ordered NiGe₀.₅Si₀.₅ (Pmn2₁, no. 31) by PBE => density of states N(E) averaged over approximately EF ± 0.2 eV 0.277 states/eV per atom, shear modulus (VRH average) 70.71 GPa, VRH-averaged elastic modulus E 183.0 GPa
SnGe2SiO8 (Cmm2), neutral Ge vacancy (site 1 of 2), 24-atom cell by TPSS => M_tot per cell 3.984 Bohr magnetons, highest spin magnetic moment among all atomic sites 0.582 Bohr magnetons
ordered Si₀.₅Ge₀.₅ (Pmma, no. 51) by PBE0 => calculated widest band gap in the vicinity of the Fermi level 1.611 eV, calculated energy gap between occupied and unoccupied states 1.611 eV; vs expt.: Si0.5Ge0.5 (alloy, amorphous): optical gap 1.45 eV (film, hydrogenated a-Si,Ge:H, about 50 at.% Ge, glow discharge, Tauc plot)
Mg₂Cd₂Se₃Te (P3m1, no. 156), (11-20) face, 6.6 Å thick film by PBE => calculated band-gap energy 2.04 eV
Sr₂LaTaAs₄ (C2/m, no. 12), (100) face, 7.1 Å thick film by r2SCAN (remark: doubtful: it includes the strain energy of another functional's geometry) => surface energy per unit area 1.26 J/m²
defect stannite ZnIn2Se4 (I-42m), (101) surface, 5.2 Å film by HSE06@PBE => calculated lowest direct band-gap energy E_dir 2.447 eV; vs expt.: ZnIn2Se4 (I-42m): band gap 2.0 eV (film, 295 K, optical absorption)
CrFeSb₂ (P-3m1, no. 164), (10-10) face, 10.2 Å thick film by PET-OMat-S (machine-learned potential) => surface energy per unit area 1.02 J/m²
BiSbSe₃ (Pnma, no. 62), (100) face, 5.8 Å thick film by PBE+D3(BJ) (remark: doubtful: it includes the strain energy of another functional's geometry) => surface energy per unit area 0.31 J/m²
Li2PNO6 (R32), Pt substituting for Li, 25% Pt by PBE (remark: doubtful) => average bond length at the dopant site (6 nearest neighbors) 2.362 Å
NaFeAs (P4/nmm, no. 129), (100) face, 9.7 Å thick film by PBEsol (remark: doubtful) => calculated band-gap energy 0.00 eV
Bi2Te3, sheet by HSE06@PBE => valence band maximum below the vacuum level 5.60 eV
IrWO5 (Pm) by PBE => density of states N(E) averaged over approximately EF ± 0.4 eV 0.290 states/eV per atom, highest spin magnetic moment among all atomic sites 0.000 Bohr magnetons
rock-salt HfN (Fm-3m), (001) surface, 20.4 Å film by PBE => density of states N(E) averaged over approximately EF ± 0.2 eV 0.301 states/eV per atom
NiFe (R-3m, no. 166), (10-10) face, 3.6 Å thick film by LDA (remark: doubtful: it includes the strain energy of another functional's geometry) => surface energy per unit area 3.18 J/m²
CoNiSi₄ (C2/m, no. 12) by LDA => density of states N(E) averaged over approximately EF ± 0.4 eV 0.203 states/eV per atom
In2AlAs2Sb (Imm2), (010) surface, 6.5 Å film by PBEsol => average nearest-neighbour interatomic distance 2.610 Å, distance between the top and bottom atomic planes of the slab 4.955 Å, minimum atomic pair distance r_min 2.509 Å
AsP₃ (Cm, no. 8) by LDA (remark: doubtful: it includes the strain energy of another functional's geometry) => ΔEf 0.04 eV/atom
NiPt, thin (100)-oriented layer, ≈9-Å-thick layer, film plane {111} in the underlying cubic frame by BLYP => net spin moment 0.57 μB per atom
oP10-FeB₄ by LDA => cell volume per atom 6.9 Å³/atom; vs expt.: volume 7.28 Å³/atom (diffraction)
zinc-blende GaP (F-43m, no. 216), neutral Vac_Ga, supercell of 32 atoms, under gallium-rich conditions by PBE (remark: doubtful: it includes the strain energy of another functional's geometry) => formation energy 4.11 eV
AuAl, thin (001)-oriented layer, approx. thickness 12 Å, Sn instead of the outermost Al by WC => work function φ 4.32 eV
ScTaRuFe (P4mm, no. 99) by PBEsol => cell volume per atom 14.9 Å³/atom
MgSiO₃ (C2/m, no. 12), (100) face, 20.7 Å thick film by PBEsol => valence band maximum below the vacuum level 6.56 eV
AuIn₂ (Fm-3m, no. 225), (110) face, 6.9 Å thick film by LDA => work function φ 4.22 eV
B27 TiSi, Ta_Ti, doped with 12.5% tantalum by PBEsol => density of states N(E) averaged over approximately EF ± 0.4 eV 0.420 states/eV per atom
SnSi2Ge3 (P1), Al substituting for Sn (site 2 of 2), 1 in 4 by rev-vdW-DF2 (remark: doubtful: it includes the strain energy of another functional's geometry) => ΔE_sub -0.25 eV
Li₂SiO₃ (Cmc2₁, no. 36) by PW91 => ΔEf -2.53 eV/atom; vs expt.: formation enthalpy -1648.1 kJ/mol (298 K)
BiSbSTe₂, neutral Sb_Te (next to 1 Bi and 2 Sb) in a sheet, calculated in a cell of 20 atoms by SCAN => work function φ 5.33 eV
AlN, thin (0001)-oriented layer, approx. thickness 15 Å, In instead of the outermost Al by HSE06@PBE => calculated lowest direct band-gap energy E_dir 1.242 eV
MnP-type PtSi, (100) face, 5.6 Å thick film by optB88-vdW => density of states N(E) averaged over approximately EF ± 0.2 eV 0.543 states/eV per atom
ZnS (Cm, no. 8), neutral Vac_Zn (site 1 of 5), supercell of 30 atoms, under sulfur-rich conditions by PBEsol => formation energy 2.44 eV
Cu₂ZnHfS₄ (I-4, no. 82), Co_Cu (site 1 of 2), sublattice concentration 1/8 by PET-OMat-S (machine-learned potential) => ΔE_sub 0.78 eV